{"compound": "AgZn₇Ta₁₆O₄₈", "space_group": "#8", "method": "r2SCANh", "remark": "the magnetic order is undecided", "maximum local magnetic moment [μB]": 0.52, "net magnetization [T]": 0.01}
{"compound": "Co2IrP3I5F9", "space_group": "C2", "method": "r2SCAN", "maximum local magnetic moment [μB]": 2.42, "net magnetization [T]": 0.00, "energy change from FM to the most stable non-FM ordering [meV per magnetic atom]": -58}
{"compound": "CaTi2O4", "space_group": "Cmcm", "method": "HSE06", "maximum local magnetic moment [μB]": 0.63, "net magnetization [T]": 0.00, "energy change from FM to the most stable non-FM ordering [meV per magnetic atom]": -128}
{"compound": "RbMoO(PO₄)Cl", "space_group": "#129", "method": "r2SCAN+U", "maximum local magnetic moment [μB]": 0.42, "net magnetization [T]": 0.00, "energy change from FM to the most stable non-FM ordering [meV per magnetic atom]": -2, "observed": "ordered moment 0.53 μB (for Mo, at 1.5 K, by neutron diffraction, on a powder)"}
{"compound": "iron antimonate", "space_group": "#113", "method": "HSE06", "maximum local magnetic moment [μB]": 4.04, "net magnetization [T]": 0.00, "energy change from FM to the most stable non-FM ordering [meV per magnetic atom]": -80}
{"compound": "RaMn₄FeGe₂Sb", "space_group": "#123", "method": "r2SCAN", "remark": "the magnetic order is undecided", "maximum local magnetic moment [μB]": 3.66, "net magnetization [T]": 0.00, "unsigned degree of spin polarisation at E_F [%]": 0.00, "energy change from FM to the most stable non-FM ordering [meV per magnetic atom]": -3}
{"compound": "CsGaRhRuO₆", "space_group": "#20", "method": "r2SCAN+rVV10", "maximum local magnetic moment [μB]": 1.58, "net magnetization [T]": 0.00, "energy change from FM to the most stable non-FM ordering [meV per magnetic atom]": -5}
{"compound": "W₃CrNi₄B₄", "space_group": "#31", "method": "r2SCAN", "remark": "the magnetic order is undecided", "maximum local magnetic moment [μB]": 2.04, "net magnetization [T]": 0.00, "unsigned degree of spin polarisation at E_F [%]": 0.00, "energy change from FM to the most stable non-FM ordering [meV per magnetic atom]": -4}
{"compound": "Ni₂SnI₆", "space_group": "#160", "method": "r2SCAN+rVV10", "maximum local magnetic moment [μB]": 1.43, "net magnetization [T]": 0.00, "energy change from FM to the most stable non-FM ordering [meV per magnetic atom]": -3}
{"compound": "Ag₁₈TcOI₄F₁₆", "space_group": "#10", "method": "r2SCAN", "remark": "the magnetic order is undecided", "maximum local magnetic moment [μB]": 1.72, "net magnetization [T]": 0.05}
{"compound": "LuSc₂₂MoSe₂₄S₂₄", "space_group": "#1", "method": "r2SCAN", "maximum local magnetic moment [μB]": 1.88, "net magnetization [T]": 0.00, "energy change from FM to the most stable non-FM ordering [meV per magnetic atom]": -2}
{"compound": "CaFeGeSb₂(PO₄)₆", "space_group": "#146", "method": "r2SCAN+U", "remark": "the magnetic order is undecided", "maximum local magnetic moment [μB]": 3.43, "net magnetization [T]": 0.11, "energy change from FM to the most stable non-FM ordering [meV per magnetic atom]": 0.0}